Computed values

Ag3Zn3Al2 [C2/m] by MACE-MPA-0 (machine-learned potential) → lowest Γ-point phonon frequency excluding acoustic modes (imaginary reported as negative) 15.52 cm^-1
P1 Sb3 Te4 Y8 [R-3m] by MS-PBEl → N(E) within ~0.4 eV of EF 0.383 states/eV per atom
cubic perovskite BaMoO3, point defect Ce_Ba, 25% Ce doping by WC (remark: doubtful: the run may have ended in a false, metastable or unconverged electronic or spin state) → N(E) within ~0.4 eV of EF 1.012 states/eV per atom, net spin magnetization integrated over the cell 0.000 Bohr magnetons, highest spin moment of any atom 0.000 Bohr magnetons
Cd1 Pb4 Te5(100) [C2/m], slab thickness = 11.6 Å by r²SCAN → valence band maximum below the vacuum level 4.62 eV
TiTe (titanium monotelluride) [P4/nmm], sheet, 2L by r2SCAN+D3(BJ) → N(E) within ~0.2 eV of EF 0.750 states/eV per atom
Na1 S2 Sc1(11-20) [R-3m], slab thickness = 7.4 Å by GGA-PBEsol → E_vac − E_CBM 3.18 eV
CdCN2 (cadmium cyanamide) [R-3m], point defect As_N, substitution level 1/16 by r2SCAN+rVV10 → computed widest band gap in the vicinity of the Fermi level 1.837 eV, computed energy separation between the highest filled and lowest empty states 1.837 eV
Cr12 Si3 Sn1 [Fm-3] by r²SCAN → mean atomic volume 11.8 Å³ per atom
S8 Sn2 Ti1 Zr1 [P2/m], point defect As_S (next to 2 Sn and 1 Zr), substitution level 1/16 by SOGGA11 (remark: doubtful: it includes the strain energy of another functional's geometry) → substitution energy E_sub 2.23 eV
zinc-blende cadmium sulphide [F-43m], point defect Sb_Cd, substitution level 1/16 by PBEsol+D3 → computed widest band gap in the vicinity of the Fermi level 1.121 eV, computed energy separation between the highest filled and lowest empty states 0.000 eV [measured: undoped CdS (F-43m): band gap = 2.5 eV]
IrPdGe2 [Pmn21], neutral B interstitial, 32-atom cell, from the pure elements by GGA-PBEsol → formation energy E_f 1.86 eV
Ca2LaAg2Ge2 [R-3m] by GGA-PBEsol (remark: without LO-TO splitting) → maximum zone-center phonon frequency (no LO-TO splitting) 206 cm^-1
Ge4 Nb1 Ni3 Ti4 [Pm], point defect Cu_Ni (3-fold site), substitution level 1/6 by r²SCAN → unit-cell edge length a 6.481 Å, b 3.643 Å, lattice parameter c 7.471 Å, mean dopant–neighbour distance over the 3 closest atoms 2.454 Å, relative change in volume per atom 0.561 %
La5 S3 Se1 Tl1 [Cm] by SOGGA → formation energy -1.75 eV/atom
Hf2TiTe6 [C2/m], sheet, 2 layers by DFT-LDA → E_vac − EF 5.12 eV
Br2 Ca1 Hg1(11-20) [R-3m], slab thickness = 6.2 Å by MS-PBEl → valence band maximum below the vacuum level 5.35 eV
Ag1 Pt4 Zn5(110) [P4/mmm], slab thickness = 8.0 Å by HSE (remark: doubtful) → E_vac − EF 4.57 eV
Ag1 Bi2 F1 S3 [P2_1/m] by r²SCAN (remark: doubtful) → hole effective mass mh* harmonically averaged over directions 0.681 m_0
H4 N2 Sr1(001) [I4_1/amd], slab thickness = 10.9 Å by HSE → surface energy γ 0.36 J m-2
Co1 Ir1 Ta4 [P4/mcc], point defect Vac_Ta^0, 24-atom host supercell by N12 → N(E) within ~0.4 eV of EF 0.949 states/eV per atom
NaO (sodium peroxide) [Cmce], (110) surface, slab thickness = 6.4 Å by HSE → valence band maximum below the vacuum level 4.13 eV
Cu2 Hg1 S1 Sn1 Te3 [Cm] by HISS → N(E) within ~0.4 eV of EF 0.005 states/eV per atom
Co2 Pt1 W1 [I-4m2], point defect Vac_W^0, 36-atom host supercell by r²SCAN → N(E) within ~0.4 eV of EF 0.616 states/eV per atom, spin polarization near the Fermi level -19.54 %, net spin magnetization integrated over the cell 21.84 Bohr magnetons, highest spin moment of any atom 1.695 Bohr magnetons
WSTe [Pm], sheet, 1 layer by r2SCAN+D3(BJ) → hole effective mass mh* harmonically averaged over directions 0.421 m_0
Cd1 Hg2 Te3 [Pmm2], point defect Vac_Cd^0, 24 atoms per supercell, pure elements as reference by DFT-LDA (remark: doubtful: it includes the strain energy of another functional's geometry) → formation energy E_f 2.45 eV
Au6 La1 [C2/c] by r²SCAN → formation energy -0.49 eV/atom
Ca2 Cu1 Rh3 Sb4 [P-4m2] by GGA-PBEsol → N(E) within ~0.4 eV of EF 0.544 states/eV per atom
Ni5 Ti1(010) [Cmmm], slab thickness = 21.1 Å by r²SCAN → E_vac − EF 4.54 eV
Ag3 Au9 Mg2 Pd2 [C2] by r²SCAN → formation energy -0.25 eV/atom
B6 Ce5 Fe2 [R-3m], point defect Vac_Ce^0 (17-fold site), 52-atom host supercell by r²SCAN (remark: doubtful: this method may have relaxed the cell to another structure than the given one) → average outward displacement of the defect's nearest neighbors -0.043 Å, largest displacement magnitude among host-lattice atoms 0.167 Å
Ge1 Ni2 Pd2 Ru4 Si7 [Cm] by HSE → mean atomic volume 13.4 Å³ per atom
Ga1 Ir1 Ru1 V1(110) [F-43m], slab thickness = 6.4 Å by GGA-PBEsol → magnetic moment per atom 0.00 μ_B/atom